## Sc₃Si₅ (P-62m, No. 189)
r²SCAN results
K0: 102 GPa

## Na₆Sn₂S₇ (C2/c, No. 15)
r²SCAN results
volume: 25 A^3/atom
lab value: volume = 24.72 Å³/atom (diffraction)

## La2MnO4 (I4/mmm)
r²SCAN results
mass per unit volume: 6.70 g cm⁻³
decomposition energy ΔEd (compound minus competing phases): 98 meV/atom
cohesive energy: 6.30 eV atom⁻¹
electronic DOS g(EF): 0.12 per eV per atom

## GeCl₂ (P4₂/mnm, No. 136)
rev-vdW-DF2 results
net spin moment: 0.0 Bohr magnetons per atom

## LiAgPbO3 (C2/m)
r²SCAN results
mass per unit volume: 7.08 g cm⁻³
decomposition energy ΔEd (compound minus competing phases): 41 meV/atom
cohesive energy: 3.68 eV atom⁻¹

## Ti7Pt2B10 (Cmmm)
GGA-PBE results
net spin moment: 0.0 Bohr magnetons per atom

## K₂MnS₂ (Ibam, No. 72)
r²SCAN results
mass per unit volume: 2.46 g cm⁻³
decomposition energy ΔEd (compound minus competing phases): -48 meV/atom
cohesive energy: 3.52 eV atom⁻¹

## RaSrHf2O6 (Cmmm), no spin
r²SCAN results
mass per unit volume: 8.83 g cm⁻³
cohesive energy: 6.90 eV atom⁻¹

## SmThAs₂S₂ (Pmma, No. 51)
GGA-PBE results
volume: 22 A^3/atom

## HfMnSb₂ (P-3m1, No. 164)
r²SCAN results
largest atomic magnetic moment: 4.07 μB
μ0M: 0.53 T
modulus of the electron spin polarization P(EF): 10 %
energetic preference for ferromagnetism over the lowest-lying alternative ordering: 17 meV per magnetic atom

## NaLa₂Cu₃P₃ (0001) surface (P6₃/mmc, No. 194)
PET-MAD, on structures that it relaxed and DFT didn't results
remark: on the Na side of (0001), nearest to Na and P
activation energy for dissociative chemisorption of H₂(g) (ML potential energies and geometries): 0.86 eV
energy of the H₂ dissociation transition state, optimised and evaluated with a machine-learned interatomic potential: 0.86 eV
co-adsorption energy of neighbouring H₂ fragments from a machine-learning interatomic potential at its own optimised geometries: 0.82 eV

## Li₄PrZnSb₃ (R3m, No. 160), metal: Li, role: anode
r²SCAN+rVV10 results
average voltage vs. Li down to 0.05 V: 0.54 V
gravimetric Li capacity (0.05 V lower cut-off): 179 mAh/g
volume change on Li uptake down to 0.05 V: 21 %

## LiLa₂SbN₄ (P2₁/m, No. 11)
r²SCAN+rVV10 results
E_f: -0.9 eV atom⁻¹

## Tl₂LaBr₅ (Pnma, No. 62)
r²SCAN+rVV10 results
volume: 32 A^3/atom

## Cs3SrInPb3 (Cmc21)
r²SCAN results
calculated band gap: 0.8 eV

## Cs3(TeO3)I (R3m)
r²SCAN results
volume: 34 A^3/atom